First-principles data

[r²SCAN+rVV10] Hg2ZnSe2S (space group Cmc21): density = 7.16 g/cm³, energy above competing phases = 57 meV/atom, cohesive energy = 2.38 eV/atom
[r2SCAN] Rh7B3 (space group #186), hydrogen interstitial (H(i)): binding energy of one added H atom = -0.03 eV, volume that one added H atom takes up = 2.6 Å³, change of the cell's net moment with one H atom added = 0.00 μB
[r2SCAN] Ti2Cu3 (space group #139): energy of formation = -0.10 eV/atom; vs measured: formation enthalpy = -46.8 kJ/mol, or -0.09701 eV/atom (calorimetry)
[r²SCAN+rVV10] anti-K2NiF4-type Ca4As2O, (103) surface plane: surface energy = 1.07 J/m2
[the study of doping limits (r²SCAN, against HSE06's band edges)] BaTa6O16 (space group #38): n-type doping limit below the conduction-band bottom = 0.48 eV, p-type doping limit above the valence-band top = 1.42 eV
[r2SCAN] U4Ir7Ge6 (space group #229): shear modulus = 92 GPa, Young's modulus = 235 GPa
[r²SCAN+rVV10] SbTe2F6 (space group #2), (10-1) surface plane: surface energy = 0.18 J/m2
[r2SCAN] HfZr (space group #123): net moment = 0.00 μB/atom
[r2SCAN] Ni2AuAl (space group #123), (110) surface plane: adsorption energy of whole H2O in r2SCAN = -0.57 eV
[r2SCAN] La6WO12 (space group #148): static permittivity that screens a point charge = 25.8
[r²SCAN+U] Lu7HfW8O32 (space group #1): density = 10.05 g/cm³, energy above competing phases = 25 meV/atom
[r2SCAN] Rb2AgIn7 (space group #99), (113) surface plane: surface energy = 0.48 J/m2
[r2SCAN] W2OsB2 (space group #58), (010) surface plane: surface energy = 2.84 J/m2
[r2SCAN] GeMoO2 (space group R-3m): density = 7.09 g/cm³, energy above competing phases = 304 meV/atom, cohesive energy = 5.08 eV/atom, states at Fermi level = 0.29 per eV per atom
[derived from HSE06, and from the study of doping limits (r²SCAN+rVV10, against HSE06's band edges)] Al5Sb3Te3 (space group #17): span between the two doping limits = 1.28 eV
[r2SCAN] Li2Mg7 (space group #69), non-spin-polarized: density = 1.59 g/cm³, cohesive energy = 1.71 eV/atom, states at Fermi level = 0.277 per eV per atom
[r2SCAN] ZnBeS2 (space group R3m) (remark: no self-trapped carrier was found): hole self-trapping energy = 0.00 eV
[PBEsol] TaNb3C4 (space group #65), dilute Cr impurity: heat of solution of Cr = 0.72 eV, heat of solution of Cr at saturation = 1.07 eV, change of volume by one atom of Cr = -3.9 Å³
[r2SCAN] RbCuTe3 (space group #14): energy of formation = -0.40 eV/atom
[r2SCAN] In2ZrSe3 (space group #11): net moment = 0.00 μB/atom
[r2SCAN] Ho3GaS6 (space group Cmc21), (110) surface: surface energy = 0.64 J/m2
[r2SCAN] 6H-BaRuO3 (space group P63/mmc): elongation of the equilibrium shape = 1.28, flatness of the equilibrium shape = 1, share of the equilibrium shape on its main form of face = 71 %, mean surface energy of the equilibrium shape = 1.09 J/m², formation energy of a 5 nm particle = -1.929 eV per atom, sphericity of the equilibrium shape = 0.94
[r2SCAN] Zr4AlC2 (space group #63), beryllium interstitial (Be(i)): binding energy of one added Be atom = -1.30 eV, volume that one added Be atom takes up = 6.3 Å³, change of the cell's net moment with one Be atom added = 0.00 μB
[HSE06] Gd3YTa12O36 (space group #8): calculated band gap = 4.89 eV